Compound; Space group; System; experimental value; Functional; Remark; net magnetic moment μ [μ_B/atom]
BaV2HfO6; P4/mmm; -; -; HSE06; -; 0.40
CrMnCu6; P4/mmm; -; -; TPSS; not the ground state; 1.02
MnAuCoGe; F-43m; -; -; r2SCAN-L; -; 1.46
corundum-type V2O3; -; +3% [11-20] uniaxial strain; -; r2SCAN; -; 0.80
CoRh2Se4; C2/m; under +5.4% shear between [001] and [010]; -; HSE06; -; 0.16
MnS2; P-3m1; -; -; HSE12s; -; 1.00
MnFe5Al6; P4/mmm; under +1.12% shear between [110] and [001]; -; PBEsol+SOC; -; 0.44
Fe3As2O8; P-1; +2% biaxial strain in the (001) plane; -; r2SCAN+rVV10; -; 0.92
MnSnSe4; P2/m; spins 90° spiral; -; rVV10; -; 0.00
Ni8Al; I4/mmm; -; -; HISS; -; 0.63
Cs2Li2RhO4; Immm; +3% biaxial strain in (001), no Poisson relaxation; -; PBEsol; -; 0.11
MnGa4; Im-3m; -; -; HSE06; not the ground state; 0.17
CoPtAgAl3; I4/mmm; using the CoNiAgAl3 cell parameters; -; PBEsol+SOC; -; 0.11
D03 Fe3Ge; -; -; saturation moment per atom 1.323 μB (saturation magnetisation); LDA; -; 1.21
FeIr4In3; P4/mmm; +2.4% biaxial strain in (001), no Poisson relaxation; -; GAM; doubtful: it relaxed to a cell whose proportions differ from the given one's by over 8%; 0.62
RuIr2Co; Pmmm; FM configuration; -; r2SCAN; doubtful; 0.44
RbMnCl3; P4/mbm; up-up-down spin configuration; -; LDA; -; 0.33
Mn2CuGa; F-43m; -; -; LDA; -; 0.07
Ta5VAg2; P-4m2; -; -; PBEsol; -; 0.21
NaLiV3O7; Fmmm; -; -; PBE+U; -; 0.00
Mn2PdNi6; C2/m; -; -; AM05; -; 1.16
AgBa2Fe2N3; Cc; -; -; HSE06; -; 0.00
NpC6; P4/mmm; -; -; HSE06; not the ground state; 0.00
Pt2NiAgCo8; P2/m; +2% uniaxial strain along [010], other dimensions held; -; BEEF-vdW; -; 1.26